mercuric sulfide (space group P63mc, no. 186) by PBEsol → lattice constant a 4.165 Å, lattice constant c 13.60 Å, density 7.565 g/cm³, mean distance to the nearest neighbour 2.549 Å, shortest distance from Hg to its first shell of neighbours 2.549 Å, longest distance from Hg to its first shell of neighbours 2.556 Å; vs experiment: HgS (phase not stated): density = 8.1 g/cm³
Sr2MnVO6 (space group Pmm2), on the lattice of Ba2MnVO6 by PBEsol → net magnetic moment 0.35 μB/atom
La10MnGa3 (space group P63/mmc, no. 194) by PBE → largest spin moment on one atom 2.020 μB
wurtzite aluminium arsenide, (0001) plane strained biaxially by +3% by HSE06@PBE → computed band gap 1.74 eV; vs experiment: unstrained AlAs (zinc blende, F-43m): band gap = 2.2 eV (300 K)
SnSi6C3 (space group Cm) by PBEsol → lattice constant a 12.66 Å, lattice constant b 2.856 Å, lattice constant c 9.060 Å, density 3.927 g/cm³, mean distance to the nearest neighbour 1.930 Å, β of the conventional cell 123.4 °
CdMg4Se5 (space group I-4m2, no. 119) by PBE → formation energy -1.13 eV/atom
lithium bromide (space group P63/mmc, no. 194) by PBE+D2 → volume 19.6 Å³/atom; vs experiment: LiBr (Fm-3m): volume = 20.81 Å³/atom (diffraction)
Sr2ZrNbO6 (space group P4/mmm), started as P4/mmm by PBE → lattice constant a 5.824 Å, lattice constant c 4.119 Å, density 5.412 g/cm³, mean distance to the nearest neighbour 2.210 Å, shortest distance from Nb to another atom 2.019 Å
Ti4TaGa4Al (space group C2/m) by PBE → volume 16.0 Å³/atom
cotunnite-type CaH2 (space group Pnma) by PBEsol+D3(BJ) → mean electron effective mass 0.71 m_e
Zn3S2Se (space group P3m1, no. 156), (11-20) plane strained biaxially by -1.2% by PET-MAD-S 1.6 (machine-learned potential) → volume 20.3 Å³/atom
gallium orthoniobate (space group C2/m, no. 12), (010) plane strained biaxially by +1.5% by HSE06@PBE → computed smallest direct gap 5.843 eV
AuScCl4 (space group C2/m, no. 12) by GW (G0W0@PBE) → computed band gap 3.10 eV
CoAgSn2 (space group P-3m1, no. 164) by MACE-MPA-0 (machine-learned potential) → elastic constant C44 39.03 GPa, Poisson's ratio (Hill average) 0.310, longitudinal speed of sound in a polycrystal 3.780 km/s, transverse speed of sound in a polycrystal 1.985 km/s, elastic Debye temperature 243.1 K
LaLuCO (space group R3m), +3% uniaxial strain along [0001] by HSEsol (remark: doubtful: the step to a band edge, which was taken from another method's bands, may not hold here) → computed band gap 0.81 eV
half-Heusler LuNiBi (space group F-43m, no. 216), (001) plane strained biaxially by -1.5% by HSE06 → computed smallest direct gap 1.125 eV
CuAlO2 (space group I-42d), +2.4% biaxial strain in the (001) plane, other dimensions held by PBEsol (remark: doubtful) → density of states within about 0.2 eV of the Fermi level 0.118 states/eV per atom, energy relative to the unstrained cell 10.86 meV/atom
B2 NiAl (space group Pm-3m) by r2SCAN → elastic constant C44 135.4 GPa, melting point 2048 K, Poisson's ratio (Hill average) 0.302, longitudinal speed of sound in a polycrystal 6.992 km/s, transverse speed of sound in a polycrystal 3.724 km/s, elastic Debye temperature 545.3 K; vs experiment: C44 = 116.8 GPa (single crystal), melting point = 1955 K (differential thermal analysis), Poisson's ratio = 0.31 (CsCl type (B2))
Re3Ir5 (space group Pmm2, no. 25) by PBEsol → density 22.22 g/cm³, mean distance to the nearest neighbour 2.684 Å, lattice constant a 2.734 Å, lattice constant b 4.356 Å, lattice constant c 9.535 Å, mean distance from the Ir site to its 12 nearest neighbours 2.719 Å
Sr2OBr2 (space group Cmmm) by r2SCAN → mean electron effective mass 0.46 m_e
CdGa2SnO6 (space group P-6m2, no. 187) by MACE-MPA-0 (machine-learned potential) → volume 13.3 Å³/atom
VSnSe4 (space group P-3m1, no. 164), (0001) plane strained biaxially by +2.25% by PBE+D3(BJ) → strain normal to the (0001) plane -2.391 %
HfVN2 (space group P-6m2, no. 187) by SevenNet-l3i5 (machine-learned potential) → formation energy -1.31 eV/atom
MnFe2Pt3Ni6 (space group Pmm2, no. 25), +3.6% equibiaxial strain in (100), other strain components zero by AM05 → density of states within about 0.4 eV of the Fermi level 0.877 states/eV per atom, spin polarisation near the Fermi level -39.25 %, largest spin moment on one atom 3.538 μB
B2 cobalt monoaluminide, under an applied pressure of 3 GPa by PBE → density of states within about 0.2 eV of the Fermi level 0.415 states/eV per atom, mean Fermi velocity 2.847 10⁵ m/s
BaSb2O6 (space group P-31m), +2.4% biaxial strain in the (0001) plane, other dimensions held by PW91 → energy relative to the unstrained cell 15.35 meV/atom, mean in-plane stress, positive in tension 5.814 GPa
Y2O3 (space group R-3c) by LDA → formation energy -3.89 eV/atom; vs experiment: Y2O3 (cubic, Ia-3): formation enthalpy = -455.4 kcal/mol, or -3.95 eV/atom (298 K)
MgAg6 (space group I4/mmm, no. 139), ε = +1% along [100], all other strain components zero by vdW-DF-cx → density of states within about 0.2 eV of the Fermi level 0.283 states/eV per atom, energy relative to the unstrained cell 0.616 meV/atom, uniaxial stress, positive in tension 1.155 GPa
gallium monosulfide, freestanding sheet, biaxial strain ε∥ = +4.5% by PBEsol → computed band gap 1.35 eV
Zn2SnHfO6 (space group R3, no. 146) by MACE-MPA-0 (machine-learned potential) → lowest optical phonon at the zone centre (negative if imaginary) 37.57 cm⁻¹
InAl3C3 (space group P-6m2) by PBEsol → density 4.067 g/cm³, mean distance to the nearest neighbour 2.018 Å, lattice constant a 3.404 Å, lattice constant c 9.433 Å, mean distance from the Al site to its first shell of neighbours 2.028 Å
CoSnH3 (space group Cmcm, no. 63), uniaxially strained by +3% along [001] by PBE+D3(BJ) → longest distance from Co to its first shell of neighbours 1.614 Å, mean transverse strain -0.508 %